Computed values

Y₅Ge₄ [Pnma] | DFT (PBEsol) | bulk elastic modulus: 76 GPa
ZrReP [Pnma] | DFT (r2SCAN) | bulk elastic modulus: 229 GPa
MnFe₁₅P₆₄ [C2] | DFT (r2SCAN) | bulk elastic modulus: 146 GPa
La₅Pd₂Sb [I4/mcm] | DFT (r2SCAN) | bulk elastic modulus: 52 GPa
ordered Sc₀.₂₅Al₀.₇₅N [Pm] | r²SCAN+rVV10 | bulk elastic modulus: 190 GPa
Ba₁₆YZr₇O₃₂ [P4/mmm] | DFT (r2SCAN) | bulk elastic modulus: 112 GPa
Li₂V₃Si₃O₁₀ [C2/c] | r²SCAN+U | bulk elastic modulus: 105 GPa
calcite-type InBO₃ | DFT (r2SCAN) | bulk elastic modulus: 174 GPa; vs expt.: bulk modulus 158 GPa (synchrotron powder XRD in a diamond anvil cell at room temperature)
BaFe₂O(PO₄)₂ [Pnma] | r²SCAN+U | bulk elastic modulus: 77 GPa
Re₃Fe₁₃ [Amm2] | DFT (r2SCAN) | bulk elastic modulus: 218 GPa
Fe₂Te₄O₁₁ [P2₁/c] | r²SCAN+U | bulk elastic modulus: 38 GPa
ErNi₄P₂ [P4₂/mnm] | DFT (r2SCAN) | bulk elastic modulus: 187 GPa